First-principles data

[HSE06] NaGaCl4 in I-42m: computed bandgap energy = 5.63 eV
[r²SCAN] Zn2Th in P6_3/mmc: computed bandgap energy = 0.00 eV
[HSE06] LaScO3 in Imma: computed bandgap energy = 5.57 eV [expt.: LaScO3 (Pnma): band gap = 6.0 eV (onset of optical conductivity)]
[r2SCAN+rVV10] HgRb2F4 in I4/mmm: computed bandgap energy = 2.32 eV
[HSE06] AgSCN (silver(I) thiocyanate) in C2/m: computed bandgap energy = 3.21 eV [expt.: AgSCN (C2/c): band gap = 3.4 eV (powder, nanostructure, diffuse reflectance)]
[HSE06] quartz-type germania: computed bandgap energy = 5.47 eV [expt.: band gap = 6.6 eV (hexagonal, quartz type)]
[HSE06] RbNaTiTe3 in Cmcm: computed bandgap energy = 1.27 eV
[PBEsol] AcLi2RbF6 in P4/mmm: computed bandgap energy = 7.13 eV
[HSE06] CdBiAsBr2 in P3m1: computed bandgap energy = 1.19 eV
[HSE06] ZnLiI7 in P1: computed bandgap energy = 2.01 eV
[HSE06] Sn2Hg3Rb2F12 in R-3: computed bandgap energy = 3.19 eV
[r²SCAN] SnTiO4 in I-4m2: computed bandgap energy = 2.77 eV
[r2SCAN+rVV10] SnS in P63mc: computed bandgap energy = 0.55 eV [expt.: SnS (alpha-SnS, orthorhombic Pnma): band gap = 1.05 eV]
[PBE] Cu3Ru5Ti6 in P4/mmm: computed bandgap energy = 0.00 eV
[r2SCAN+rVV10] chalcopyrite CuTlTe2: computed bandgap energy = 0.00 eV [expt.: CuTlTe2 (phase not stated): band gap = 0.9 eV]
[r²SCAN] BiTl2NaF6 in Fm-3m: computed bandgap energy = 4.11 eV